Calculated properties

alpha-HfNI by HSE06 => calculated band gap 2.62 eV
Na5CoO4F2 (P-1) by HSE06 => calculated band gap 2.71 eV
4H-SnS2 (P63mc) by r2SCAN+rVV10 => calculated band gap 1.56 eV; vs measured: band gap 2.22 eV (4-layer polytype, optical absorption)
Na2CdSiO4 (I-42m) by r2SCAN => calculated band gap 2.62 eV
BaCd(CO3)2 (R-3c) by HSE06 => calculated band gap 5.42 eV
KY(SO4)2 (P-3m1) by HSE06 => calculated band gap 7.06 eV
LiAlSi2N4 (Pc) by HSE06 => calculated band gap 6.02 eV
strontium chromium rhenium oxide Sr2CrReO6 (Fm-3m) by r2SCAN => calculated band gap 0.00 eV; vs measured: Sr2CrReO6 (Fm-3m): band gap 0.21 eV (film, optical absorption and electrical transport)
rubidium manganese zirconium fluoride RbMnZrF7 (Cmcm) by PBE => calculated band gap 2.85 eV
sodium copper fluoride Na2CuF4 (I4/mmm) by r2SCAN => calculated band gap 0.00 eV
delta-MoN (P63mc) by r2SCAN => calculated band gap 0.00 eV; vs measured: band gap 0 eV (a metal, no gap)
Ag2MoO4 (Fd-3m) by HSE06 => calculated band gap 3.60 eV; vs measured: optical gap 3.38 eV (the highest of five samples, the lowest being 3.30 eV, at an unstated temperature, by diffuse reflectance, on a powder)